Computed values

At the HSE06 level, RbUO3 [Pm-3m] shows a calculated gap between filled and empty levels of 3.400 eV and a largest spin moment on one atom of 0.879 μB. Experiment gives RbUO3 (Pm-3m) an ordered moment of 0.2 μB (for U, roughly, at a low temperature, by neutron diffraction, on a powder).
According to PBE0-1/3, a neutral native Te interstitial in cadmium mercury telluride (CdHg4Te5) [I-4] (30-atom host supercell) (remark: doubtful) has a calculated widest gap near the Fermi level of 1.863 eV and a calculated gap between filled and empty levels of 1.863 eV. Experimentally, undoped Hg0.8Cd0.2Te (alloy, F-43m) has a band gap of 0.16 eV (298 K, optical absorption).
According to PBEsol, a (010) film of KCNS (film thickness ~13 Å) has a lattice constant a of 6.660 Å, a lattice constant b of 7.494 Å, a mean distance to the nearest neighbour of 1.713 Å and a height between the outermost atoms of 11.97 Å.
At the HSE06 level, a La-on-Sr substitution in strontium titanium aluminum oxide (Sr2TiAlO6) [Fm-3m] (1 out of 8) shows a substitution energy of -4.52 eV.
At the optB88-vdW level, BaPtGaSnGe [Aem2] shows a volume of 24.5 Å³/atom.
According to rMS-RPBEl, a neutral Ti vacancy (site 1 of 2) in TiTaC [R3m] (24-atom cell, from the pure elements) (remark: doubtful: it includes the strain energy of another functional's geometry) has a formation energy of 4.17 eV.
According to r²SCAN, a (0 1 0)-oriented Na2HOBr surface [P21/m] (7.4 Å slab) has a surface energy of 0.35 J/m2.
According to r²SCAN, a (1 0 0)-oriented surface of iron silicide (Fe7Si) [I4/mmm] (7.9 Å slab) has a work function of 4.82 eV.
At the r²SCAN level, neutral interstitial H in barium platinum tin germanide (Ba2Pt6SnGe) [C2/m] (30-atom cell, μ_i = μ_i(pure element)) shows a formation energy of 0.10 eV.
According to PBEsol, V4InAlC2 [P-6m2] has a density of states within about 0.4 eV of the Fermi level of 0.600 states/eV per atom.
According to r2SCAN+SOC, a neutral N vacancy (next to 1 Hf and 5 Ti) in HfTi4C2N3 [C2/m] (30-atom cell) has a density of states within about 0.4 eV of the Fermi level of 0.324 states/eV per atom.
At the HSE06 level, intermetallic Ru5Rh [R32] shows a density of states within about 0.2 eV of the Fermi level of 0.737 states/eV per atom.
According to r2SCAN+D3(BJ), an O-on-S substitution in TaS2 (tantalum(IV) sulfide) [R-3m] (dopant: O, 5.56%) has a mean distance from the doped site to its 3 nearest neighbours of 2.099 Å.
At the LDA+U level, a neutral F-site vacancy in ruthenium gallium fluoride (RuGaF6) [R-3] (32-atom host supercell) shows a net spin moment of the cell of 5 μB and a largest spin moment on one atom of 1.961 μB.
According to PBEsol, intermetallic Fe2Pt2Ni5 [C2/m] has a formation energy of -0.04 eV/atom.
According to HSE06, intermetallic PtPd9Au2 [P4/mmm] has a density of states within about 0.4 eV of the Fermi level of 0.980 states/eV per atom.